DFT results

formula, space group, system, functional, result, lab value
CuGa₅Te₈, "C2, No. 5", "Sb_Te (site 1 of 4), 1/24 substitution", r²SCAN, cell length a 8.420 Å; b 11.91 Å; c 8.449 Å; mean dopant-site bond length (CN = 3) 2.634 Å; per-atom volume change ΔV/V0 -0.558 %, -
Ba₂CoLa₂O₁₂Te₂, "R3̄, No. 148", -, r²SCAN, cell length a 5.711 Å; c 27.73 Å, "a = 5.693 Å (295 K, powder X-ray diffraction)"
Ag₂Pd₅Zr, "I4/mmm, No. 139", -, r²SCAN, cell length a 4.067 Å; c 15.53 Å, -
Rb2NaIrCl6, P-3m1, -, HSE06, cell length a 7.151 Å; c 6.745 Å; crystal density 3.329 g/cc; mean nearest-neighbour distance 2.603 Å; closest atom–atom distance 2.360 Å, -